First-principles data

Within r2SCAN meta-GGA, MoIr5Pt3 (space group No. 166) is found to have a volume of 15 Å³ per atom.
chalcopyrite BeGeAs2 was studied in r2SCAN+rVV10, where its density equals 4.90 g/cm³, its energy above competing phases equals -66 meV/atom and its cohesive energy equals 3.76 eV/atom.
Within r2SCAN meta-GGA, Sc6Pd16Si7 (space group No. 225) is found to have a volume of 16 Å³ per atom.
In the lab, Al4CO4 (Cmc21) shows a volume of 12.46 Å³/atom (diffraction). Within r2SCAN+rVV10, Al4CO4 (space group Cmc21) is found to have a volume of 12 Å³ per atom.
Experimentally, Zn4B6O12S (I-43m) has a volume of 9.68 Å³/atom (220 K, diffraction). Zn4B6O12S (space group No. 217) was studied in r2SCAN meta-GGA, where its volume equals 10 Å³ per atom.
Within r2SCAN meta-GGA, Sc15Zr21B4C36 (space group No. 123) is found to have a density of 5.25 g/cm³, an energy above competing phases of 74 meV/atom, a cohesive energy of 7.08 eV/atom and a states at Fermi level of 0.26 per eV per atom.
Within r2SCAN meta-GGA, the (20-3) surface of K4PtO5 (space group C2) is found to have an ionization potential of 3.6 eV.
Within r2SCAN meta-GGA, Sm4Re3Al5 (space group No. 20) is found to have a bulk modulus of 106 GPa.
the CsPb5ScO12 (101) surface (space group No. 12) was studied in band alignment in G0W0 (on r2SCAN's bands), where its ionisation energy by G0W0 at the most stable face equals 7.26 eV and its electron affinity by G0W0 equals 5.17 eV.
Within r2SCAN+U, CuMg24Zn4V3O32 (space group No. 71) (remark: the magnetic order is undecided) is found to have a net magnetic moment of 0.0 μB per atom.
mu-Ta7Fe6 was studied in r2SCAN meta-GGA, where its volume equals 15 Å³ per atom.
Sr5CuO3(O2)3 (space group No. 13) was studied in r2SCAN+U+rVV10, where its formation energy equals -2.2 eV per atom.